First-principles data

| Compound | Space group | Case | Method | Result | experimental value |
|---|---|---|---|---|---|
| α-SnCN₂H₅I₃ | Amm2 | +1.5% uniaxial strain along [010] | r2SCAN | length of lattice vector a 6.461 Å; length of lattice vector b 8.906 Å; unit-cell edge length c 8.993 Å; mass density 3.494 g/cc; mean nearest-neighbor separation 1.697 Å; minimum first-shell coordination distance d_min of Sn 2.979 Å | SnCN2H5I3 (Amm2): a = 6.329, b = 8.955, c = 8.946 Å (340 K, diffraction, on the paper's own axes) |
| trigonal AlYN₂ | P3m1 | - | PBE | incompressibility 132 GPa | - |
| monoclinic Si₄GeSn₃ | P2 | - | PET-MAD-S 1.6 (machine-learned potential) | lowest optical-branch frequency at the BZ center (negative for an imaginary mode) 60.06 cm⁻¹ | - |
| ReSeTe | - | two-dimensional structure, on the lattice of WSeTe | PBEsol | mean nearest-neighbor separation 2.563 Å; out-of-plane distance between the outermost atoms 3.656 Å; mean bond length between the Re site and its 6 nearest neighbours 2.623 Å | - |